Calculated properties

When EuSO4 (space group I-42m) is calculated with the Hubbard-I limit (on PBEsol, with multiplets scaled to measurement), the f-ion valence in the Hubbard-I approximation is 2.